compound  space group  case  functional  remark  result  experiment
trigonal WSiC$_{2}$  P3m1  -  r²SCAN  -  B$_{0}$ 245 GPa  -
tetragonal Al$_{3}$GaP$_{2}$Sb$_{2}$  P$\bar{4}$m2  +1% biaxial strain in the (001) plane  SevenNet-l3i5 (machine-learned potential)  -  atomic volume 25.1 Å³/atom  -
rhombohedral CdPO$_{3}$  R3  -1.2% uniaxial strain along [0001]  SevenNet-l3i5 (machine-learned potential)  -  atomic volume 17.6 Å³/atom  -
monoclinic Zr$_{5}$Hf$_{3}$Si$_{8}$  Pm  -  PET-MAD-S 1.6 (machine-learned potential)  -  formation enthalpy -0.94 eV/atom  -
cubic Au$_{2}$ZrLi  Fm$\bar{3}$m  at 2 GPa  PBE  -  D(E) averaged from about 0.2 eV below to about 0.2 eV above E$_{F}$ 0.690 states/eV per atom; average v$_{F}$ 4.860 10⁵ m/s  -
K3Cl2Br  P-3m1  +2% biaxial strain in the (0001) plane, other dimensions held  SCAN  -  m$_{e}$* 0.39 mₑ  -
Mg2STe  P3m1  -  MACE-MPA-0 (machine-learned potential)  -  atomic volume 28.7 Å³/atom  -
ScH2F  P4/mmm  on the lattice of InH2F  PET-MAD-S 1.6 (machine-learned potential)  without LO-TO splitting  highest phonon wavenumber at q = 0 (without LO–TO splitting) 1649 1/cm  -
monoclinic AlScO$_{3}$  Cm  -0.8% uniaxial strain along [100]  rigid-ion Morse (force field)  -  atomic volume 10.6 Å³/atom  unstrained AlScO3 (Pnma): volume = 9.30 Å³/atom (diffraction)
tetragonal SnSiC$_{2}$  P$\bar{4}$m2  +1.6% biaxial strain in the (001) plane  MACE-MPA-0 (machine-learned potential)  -  atomic volume 13.5 Å³/atom  -
tetragonal Ga$_{5}$P$_{3}$As$_{2}$  I$\bar{4}$m2  -  PBE  -  calculated bandgap energy 0.95 eV  GaAs0.4P0.6 (alloy, F-43m): band gap = 2.1 eV (300 K)
α-Al$_{2}$O$_{3}$  R$\bar{3}$c  -1.2% biaxial strain in the (0001) plane  PBE  -  ΔE vs. the undeformed cell 4.681 meV atom⁻¹; average in-plane stress (tensile positive) -6.870 GPa  -
monoclinic IrCo$_{3}$SiGe  Pm  -  PBE  -  atomic volume 12.0 Å³/atom  -
HLuO2  Pmn21  -  PBE  -  theoretical density 7.733 g/cm³; average nearest-neighbour interatomic distance 1.473 Å; a-axis lattice constant 3.420 Å; lattice parameter b 4.819 Å; cell length c 5.420 Å; average of the 6 shortest interatomic distances from the Lu site 2.267 Å  -
H2CdO2  P-3m1  -1% biaxial strain in the (0001) plane  LDA  -  calculated bandgap energy 1.52 eV  H2CdO2 (P-3m1): band gap = 4.45 eV (nanostructure, 40 nm, optical absorption)
orthorhombic Pt$_{2}$GeSi  Pmc2$_{1}$  +2% biaxial strain in the (001) plane, other dimensions held  PBEsol  -  D(E) averaged from about 0.2 eV below to about 0.2 eV above E$_{F}$ 0.251 states/eV per atom; ΔE vs. the undeformed cell 13.97 meV atom⁻¹; average in-plane stress (tensile positive) 6.987 GPa  -
KBaI3  R-3  -  mBJ  -  calculated minimum direct band gap 5.435 eV  -
tetragonal B$_{7}$N$_{6}$P  I$\bar{4}$m2  +1.5% biaxial strain in the (001) plane  PBEsol  -  atomic volume 6.7 Å³/atom  -
monoclinic Bi$_{2}$Se$_{3}$O$_{10}$  C2/c  -2.4% biaxial strain in the (001) plane  PBE  -  maximum distance from Bi to its first-shell neighbors 2.295 Å; lattice strain Δd/d$_{0}$ of the (001) planes 0.845 %  -
BaPbTi2O6  Pmm2  +1.6% biaxial strain in the (010) plane, other dimensions held  PBEsol  doubtful  m$_{e}$* 0.73 mₑ  -
rhombohedral Al$_{2}$PAs  R3m  +1.5% uniaxial strain along [11-20], other dimensions held  SevenNet-l3i5+D3(BJ) (machine-learned potential)  without LO-TO splitting  highest phonon wavenumber at q = 0 (without LO–TO splitting) 413 1/cm  -
orthorhombic Ga$_{6}$Co$_{6}$Pr  Immm  -  PBE  -  atomic volume 14.1 Å³/atom  -
rhombohedral SnZnS$_{2}$  R3m  -  rev-vdW-DF2  -  m$_{e}$* 0.44 mₑ  -
2H-WSe$_{2}$  P6$_{3}$/mmc  +2.4% biaxial strain in the (0001) plane, other dimensions held  PBE+D3(BJ)  doubtful  ε(0) 13.3  unstrained WSe2 (P63/mmc): static permittivity = 9 (along c)